HSE06 run on Ni2O6PoRb2 in C2/m finished: theoretical lowest direct bandgap = 2.56 eV, theoretical band gap including spin-orbit coupling = 2.59 eV
HSE06 run on Na2MoTe4O12 in C2/c finished: theoretical lowest direct bandgap = 3.73 eV, theoretical band gap including spin-orbit coupling = 3.67 eV, theoretical direct gap Eg,dir with spin-orbit coupling included = 3.72 eV
HSE06 run on CaMnTi2O6 in P42mc finished: theoretical lowest direct bandgap = 2.83 eV
HSE06 run on Br6CsNaPt in P312 finished: theoretical lowest direct bandgap = 2.93 eV, theoretical band gap including spin-orbit coupling = 2.85 eV, theoretical direct gap Eg,dir with spin-orbit coupling included = 2.85 eV
HSE06 run on LiO4PbV in P21/m finished: theoretical lowest direct bandgap = 4.47 eV, theoretical band gap including spin-orbit coupling = 4.14 eV, theoretical direct gap Eg,dir with spin-orbit coupling included = 4.26 eV
r²SCAN+rVV10 run on Ba2K3PaS6 in C2/m finished: theoretical lowest direct bandgap = 2.30 eV, theoretical band gap including spin-orbit coupling = 2.18 eV
HSE06 run on AsCa2Cl3Eu in P4/mmm finished: theoretical lowest direct bandgap = 1.34 eV
HSE06 run on Cs2CuF4 in I4/mmm finished: theoretical lowest direct bandgap = 5.97 eV
HSE06 run on Lu2O7Pd2 in Fd-3m finished: theoretical lowest direct bandgap = 3.01 eV, theoretical band gap including spin-orbit coupling = 2.79 eV
HSE06 run on NiO6Pb2Pd in R3 finished: theoretical lowest direct bandgap = 1.25 eV, theoretical band gap including spin-orbit coupling = 1.15 eV
HSE06 run on Ag2Nb4O11 in R3c finished: theoretical lowest direct bandgap = 3.85 eV, theoretical band gap including spin-orbit coupling = 3.75 eV; vs lab value: smallest direct gap = 3.3 eV (powder, UV-visible diffuse reflectance), band gap = 3.1 eV
HSE06 run on B3N3H12 in Pbcm finished: theoretical lowest direct bandgap = 7.30 eV, theoretical band gap including spin-orbit coupling = 7.30 eV
HSE06 run on C16H18N2 in P-1 finished: theoretical lowest direct bandgap = 2.80 eV, theoretical band gap including spin-orbit coupling = 2.70 eV
HSE06 run on Ca3O6Se in P21/c finished: theoretical lowest direct bandgap = 5.02 eV, theoretical band gap including spin-orbit coupling = 4.81 eV
HSE06 run on C14H10ClNO2 in P-1 finished: theoretical lowest direct bandgap = 4.71 eV, theoretical band gap including spin-orbit coupling = 4.71 eV
HSE06 run on AgF6Pd in P-1 finished: theoretical lowest direct bandgap = 2.37 eV
r²SCAN+rVV10 run on InOAt in Pmmn finished: theoretical lowest direct bandgap = 0.90 eV, theoretical band gap including spin-orbit coupling = 0.11 eV, theoretical direct gap Eg,dir with spin-orbit coupling included = 0.25 eV
HSE06 run on BaBr8Li2Th in P2/m finished: theoretical lowest direct bandgap = 4.66 eV, theoretical band gap including spin-orbit coupling = 4.58 eV, theoretical direct gap Eg,dir with spin-orbit coupling included = 4.58 eV
HSE06 run on GdCrIrO6 in P-31c finished: theoretical lowest direct bandgap = 1.02 eV
r²SCAN+U run on Cl4Na2V in Cmmm finished: theoretical lowest direct bandgap = 3.42 eV
r²SCAN+rVV10 run on Cs2AgPmCl6 in Fm-3m (remark: 4f levels left out) finished: theoretical lowest direct bandgap = 4.29 eV
HSE06 run on H4Mg3O5 in P-3m1 finished: theoretical lowest direct bandgap = 5.84 eV, theoretical band gap including spin-orbit coupling = 5.83 eV
HSE06 run on orthorhombic Nd2O5Ti (remark: 4f levels left out) finished: theoretical lowest direct bandgap = 5.27 eV
HSE06 run on Ba2FN in P-3m1 finished: theoretical lowest direct bandgap = 2.56 eV, theoretical band gap including spin-orbit coupling = 2.47 eV